Calculated properties

Calculations on CdZn2Te3 (Cc) (start: r²SCAN) with GW (G0W0 from r²SCAN) yield a theoretical bandgap of 2.31 eV.
Calculations on BaAl4O7 (C2/c) with Boltzmann equation in r²SCAN yield a wave-like tunneling fraction of the lattice thermal conductivity at 300 K from the Boltzmann transport equation with r2SCAN of 7.83 %, a mean ratio of phonon line width to phonon frequency at 300 K (DFT-BTE, r2SCAN) of 1.23 % and a mean phonon thermal conductivity at 300 K calculated with the r2SCAN functional of 7.1 W m-1 K-1.
With DFT (r2SCAN), we obtain for lanthanum fluoroselenide (P63/mmc) a mean atomic volume of 21.2 Å³ per atom.
With r²SCAN+rVV10, we obtain for terbium oxide selenide (P-3m1) a D_calc of 8.22 g/cc and an energy relative to competing phases of -113 meV/atom.
Calculations on YPdGa (Pnma) with DFT (r2SCAN) yield a magnetization M of 0.00 μB per atom.
With DFT (r2SCAN), we obtain for Ba3Ta2O7 (I4/mmm) a shear modulus G of 71 GPa and a Young's modulus of elasticity of 183 GPa.
With DFT (r2SCAN), we obtain for Sc3Zn2Al (Cmmm) a mean atomic volume of 18.8 Å³ per atom.
With r²SCAN+rVV10, we obtain for ordered ZnSe0.8S0.2 (Imm2) a shear modulus G of 31 GPa and a Young's modulus of elasticity of 81 GPa.
Calculations on the Na4Sn2Bi5 (10-1) surface (P2/m) with r²SCAN+rVV10 yield a surface energy per unit area of 0.23 J/m2.
Calculations on aluminium oxide hydroxide (Pmn21) (temperature: 300, grain: 20) with Boltzmann equation in PET-MAD, on a structure that the potential relaxed and DFT didn't yield a coherence fraction κ_C/κ_L at 300 K (MLIP, BTE) of 1.25 %, a four-phonon scattering fraction for heat-carrying phonons at 300 K (BTE, MLIP) of 4.6 %, a κ-weighted median phonon MFP (MLIP, BTE, 300 K) of 21.5 nm, a MLIP lattice thermal conductivity in the a direction at 300 K from the phonon BTE of 34.19 W m-1 K-1, a κ_ph,b (300 K, MLIP + BTE) of 20.80 W m-1 K-1 and a κ_L,c(300 K) from MLIP + phonon BTE of 23.19 W m-1 K-1. Measurements on it find a thermal conductivity of 10.9 W/(m K) (polycrystal, 295 K, time-domain thermoreflectance).
With DFT (r2SCAN), we obtain for the Mn6Fe2Co (011) surface (Amm2) a surface energy per unit area of 1.81 J/m2.
Calculations on Ni3ZnB2 (C2/m) with DFT (r2SCAN) yield a mean atomic volume of 9.2 Å³ per atom. When it is measured, the volume is 9.49 Å³/atom (293 K, diffraction).
Calculations on Ca2Ge (Pnma) with r²SCAN, without spin-orbit coupling, over all directions yield a conduction-band effective mass of 0.31 m₀.
With DFT (r2SCAN), we obtain for Ni2ZnSi2 (P-3m1) a bulk modulus K of 170 GPa.
With DFT (r2SCAN), we obtain for LiMn2Al8 (P21/c) a mean atomic volume of 15.7 Å³ per atom.
With DFT (r2SCAN), we obtain for the (100) surface of Cs2AgYBr6 (I4/m) a surface energy per unit area of 0.20 J/m2.
With hybrid DFT (HSE06), we obtain for FeSi-type RuSi (P213) a κ_L along the highest-κ_L direction (BTE, HSE06, 300 K) of 19.62 W m-1 K-1.
With DFT (r2SCAN), we obtain for the B2 TaW (110) surface a surface energy per unit area of 3.08 J/m2.
Calculations on the hafnium monophosphide (100) surface (Fm-3m) with DFT (r2SCAN) yield an E_vac − E_F of 3.69 eV.
Calculations on the ordered Hg0.25Zn0.75Se (010) surface (Pmn21) with r²SCAN+rVV10 yield a surface energy per unit area of 0.41 J/m2.
With r²SCAN+rVV10, we obtain for BeZnSi2P4 (I-4) a mean atomic volume of 17.7 Å³ per atom.
Calculations on wurtsalt ZnZrN2 with DFT (r2SCAN) yield an aa component of the lattice thermal conductivity tensor at 300 K (BTE with r2SCAN force constants) of 8.28 W m-1 K-1, a lattice thermal conductivity along the b axis at 300 K (BTE, r2SCAN) of 8.28 W m-1 K-1, a κ_L along c at 300 K (r2SCAN-BTE) of 7.34 W m-1 K-1, a r2SCAN BTE mean free path Λ_50 at 50% thermal conductivity accumulation at 300 K of 20.9 nm, an average LTC at 300 K excluding isotope scattering, from r2SCAN Boltzmann transport calculations of 8.15 W m-1 K-1 and a 4-phonon to total scattering rate ratio for heat-carrying modes (phonon BTE, r2SCAN, 300 K) of 9.8 %.
With Boltzmann equation in the hybrid HSE06, with Mg's mass set to 112, we obtain for Li2MgSnS4 (I-4) (temperature: 300, mass of: Mg, mass: 112.0) a coherence fraction κ_C/κ_L at 300 K (HSE06 phonon BTE, one element's mass changed) of 1.20 %, a four-phonon scattering fraction for heat-carrying phonons at 300 K (BTE, HSE06, one element's mass changed) of 9.6 %, a Λ_50% of κ_L accumulation (300 K, BTE, HSE06, one element's mass changed) of 94.9 nm, a κ_lat(300 K) along the a axis from the BTE with HSE06 force constants and mass substitution on one element of 6.53 W m-1 K-1, a lattice thermal conductivity along the b axis at 300 K from the Boltzmann transport equation in HSE06 with the atomic mass of one element changed of 6.53 W m-1 K-1 and a κ_ph parallel to c at 300 K from the Peierls–Boltzmann equation at the HSE06 level, with one element assigned a different mass of 9.31 W m-1 K-1.
Calculations on Ca2ZrO4 (Pbam) with r²SCAN with the gap of HSE06, with independent particles yield a k (film, λ = 193 nm) of 0.19 and a real part of the film's complex refractive index at 193 nm of 2.59.